First-principles data

HSE06 hybrid DFT predicts that a (101̄0)-oriented surface of Ba₂SrAu₆ intermetallic (P6/mmm) (film thickness 14.3 Å) (remark: doubtful: it includes the strain energy of another functional's geometry) has a surface energy σ of 0.64 J m⁻². Measurements on MgTiNi2Sb2 (alloy, F-43m) find a band gap of 0.22 eV (thermal activation of electrical conductivity). DFT-LDA gives magnesium titanium nickel antimonide (MgTiNi₂Sb₂) (I4̄2d) a calculated largest energy gap near the Fermi level of 0.380 eV and a calculated E_LUMO − E_HOMO of 0.380 eV. PET-OMAD-S (machine-learned potential) gives In₆N₂AsPSb₂ (Cm) a compression modulus of 59 GPa. DFT (PBEsol) gives a (110)-oriented surface of BaAs₂Te₂Se₆ (P1̄) (film thickness 13.0 Å) a calculated band gap of 0.70 eV. r2SCAN meta-GGA gives Tl2CdTiO4 (I-4) a median energy of optical transitions of 6.137 eV. DFT-LDA gives a (110)-oriented surface of BaTa₂O₆ (barium metatantalate) (C2/m) (film thickness 14.3 Å) (remark: doubtful: it includes the strain energy of another functional's geometry) a surface energy σ of 0.84 J m⁻². DFT (PBEsol) gives cobalt aluminum germanide (Co₂AlGe) (Fm3̄m) a density of states within about 0.4 eV of the Fermi energy of 0.497 states/eV per atom, a spin polarisation in the vicinity of the Fermi level of 16.70 % and a highest spin magnetic moment among all atomic sites of 0.629 μ_B. DFT (PBEsol) predicts that hafnium vanadium tungsten nitride (HfV₂WN₂) (P4mm) has a heat of formation of -0.87 eV/atom. HSE06 hybrid DFT predicts that HfNi4Si2 (P42/mnm) has a density of states within about 0.4 eV of the Fermi energy of 0.517 states/eV per atom. DFT (PBEsol) gives a (100)-oriented surface of zirconium molybdenum germanide (Zr₂MoGe₂) (P4/mbm) (film thickness 13.6 Å) a surface energy σ of 2.43 J m⁻². r2SCAN+SOC gives the (001) surface of LiLaSn2 (Cmcm) (11.3 Å film) a density of states within about 0.2 eV of the Fermi energy of 0.437 states/eV per atom. DFT-LDA predicts that a (0001)-oriented surface of strontium silver sulfide (SrAg₂S₂) (P3̄m1) (film thickness 13.8 Å) has an electron affinity χ of 4.34 eV. optB88-vdW gives a Cd-on-Sn substitution (6-fold site) in Ir₂PdSn₄ intermetallic (R3̄m) (1 out of 16) (remark: doubtful: it includes the strain energy of another functional's geometry) a substitution energy of 0.40 eV. rVV10 predicts that Bi substituting for Sn in Pb5SnS5Te (P3m1) (1 in 4) has a density of states within about 0.4 eV of the Fermi energy of 0.183 states/eV per atom. MEAM (force field) gives CoPd2 (I4/mmm) a C44 of 119.2 GPa, a Poisson's ratio (Hill) of 0.336, a longitudinal sound velocity v_l (polycrystalline) of 5.846 km/s, a speed of sound (shear waves, polycrystal) of 2.908 km/s and a Debye temperature from elastic wave velocities of 408.1 K. r2SCAN+rVV10 gives a neutral Pt vacancy (3-fold site) in Pt2S3 (R-3m) (40-atom cell) an average outward displacement of the defect's nearest neighbors of -0.341 Å and a maximum host-atom displacement of 0.388 Å. HSE06 hybrid DFT gives the (001) surface of Rh4InSe8 (F-43m) (10.5 Å film) a workfunction of 5.70 eV. SevenNet-l3i5 (machine-learned potential) predicts that a neutral Al vacancy (site 1 of 2) in Ga2AlP3 (Cm) (36-atom cell, from the pure elements) has an E_f of 3.57 eV. PET-OMat-S (machine-learned potential) predicts that a (112̄0)-oriented surface of ordered LiBa₀.₅Sr₀.₅Bi (P3̄m1) (film thickness 9.9 Å) has a surface energy σ of 0.46 J m⁻². r2SCAN meta-GGA predicts that a neutral missing N atom in hafnium gallium nitride (Hf₃GaN) (Cmcm) (30-site supercell) has an average outward displacement of the defect's nearest neighbors of 0.035 Å and a maximum host-atom displacement of 0.103 Å. DFT (PBEsol) gives TiTa₂W₃ intermetallic (P4/mmm) a density of states within about 0.4 eV of the Fermi energy of 1.030 states/eV per atom. vdW-DF predicts that Ag₄Zn intermetallic (C2/m) has a density of states within about 0.4 eV of the Fermi energy of 0.255 states/eV per atom. r2SCAN meta-GGA predicts that an As-on-Si substitution (next to 3 Ge and 1 Si) in Sn₃Ge₂Si₂ (P1) (1 out of 8) has a calculated E_LUMO − E_HOMO of 0.000 eV. r2SCAN+rVV10 predicts that a (112̄0)-oriented surface of rubidium magnesium chromium bromide (RbMgCrBr₆) (P312) (film thickness 6.6 Å) has an ionization potential (IP) of 7.02 eV.